Computed values

Compound & Symmetry & System & Method & Volume [Å³ per atom] & expt. \\
\hline
K2PbSnAs2 & P3m1 & - & r2SCAN & 32.5 & - \\
MgBe3Se4 & P63mc & - & PBEsol & 19.1 & - \\
lead dioxide & C2/m & at 12 GPa & N12 & 11.7 & PbO2 (P42/mnm) at ambient pressure: volume = 13.87 Å³/atom (diffraction) \\
MoWN4 & Pmm2 & - & r²SCAN+rVV10+SOC & 9.4 & - \\
MnP-type palladium monosilicide & Pnma & -3.6% uniaxial strain along [001] & MS0 & 14.4 & unstrained PdSi (Pnma): volume = 14.51 Å³/atom (diffraction) \\
β-bismuth arsenate & - & - & AM05 & 12.7 & volume = 12.58 Å³/atom (diffraction) \\
Hf2PdSb3 & P-4m2 & - & LDA & 21.0 & - \\
orthorhombic tridymite (SiO2) & C2221 & -2% uniaxial strain along [001] & r2SCAN & 14.6 & unstrained SiO2 (C2221): volume = 15.08 Å³/atom (diffraction) \\
Ga2Al4P3N3 & P3m1 & - & PET-MAD-S 1.6 (machine-learned potential) & 15.0 & - \\
GeTiO4 & C2221 & - & HSE06 & 21.3 & - \\
SrCaAu2Ga2 & P-3m1 & - & HSE06 & 23.4 & - \\
GePbSi2C3Sn & Cm & - & r2SCAN & 15.9 & - \\
ε-titanium monoxide & - & - & GFN1-xTB (tight binding) & 10.1 & TiO (Fm-3m): volume = 9.11 Å³/atom (diffraction) \\
BaPbMo2O6 & Fm-3m & - & MS0 & 13.0 & - \\
PdNiO2 & R-3m & -0.5% biaxial strain in the (0001) plane & LDA & 10.1 & - \\
K4SSe & P4/mmm & - & PBEsol & 34.9 & - \\
half-Heusler ZrRhBi & - & +1% biaxial strain in the (001) plane & r2SCAN & 22.2 & - \\
TiCo3B & Pm-3m & - & BEEF-vdW & 10.9 & - \\
HfGe & P63/mmc & - & LDA & 18.8 & - \\
Pb2Ge2SeSTe2 & Pm & - & PBEsol & 26.5 & - \\
AlB2-type calcium disilicide & P6/mmm & at 2.5 GPa & r2SCAN & 19.6 & CaSi2 (P-3m1) at ambient pressure: volume = 22.25 Å³/atom (diffraction) \\
L21 YPd2Sn & - & at 5 GPa & HSEsol & 18.0 & YPd2Sn (Fm-3m) at ambient pressure: volume = 18.96 Å³/atom (diffraction) \\
InGa3PSb3 & P3m1 & -1% uniaxial strain along [0001] & rVV10+SOC & 29.5 & - \\
rock-salt magnesium telluride & - & - & r2SCAN & 26.3 & MgTe (P63mc): volume = 32.42 Å³/atom (diffraction) \\
La2AgAuIn2Ga4 & C2 & +0.8% biaxial strain in the (001) plane & PBEsol & 21.8 & - \\
beta-Y2NCl3 & - & - & PET-OMAD-S (machine-learned potential) & 22.1 & volume = 21.86 Å³/atom (diffraction) \\
Ti3Mo2Pt & P4/mmm & - & PBEsol & 15.3 & - \\
Zr2Mo & Fmmm & - & OFR2 & 19.9 & - \\
vacancy-ordered double perovskite Cs2TeCl6 & Fm-3m & - & r2SCAN & 32.6 & volume = 31.65 Å³/atom (diffraction) \\
C49-titanium disilicide & - & - & r²SCAN+rVV10 & 14.1 & TiSi2 (Fddd): volume = 14.14 Å³/atom (diffraction) \\
Y2RuSi & Amm2 & - & PET-OMAD-S (machine-learned potential) & 21.2 & - \\
Cs2SrZnI2Br4 & I4/mmm & - & HSE06 & 39.0 & - \\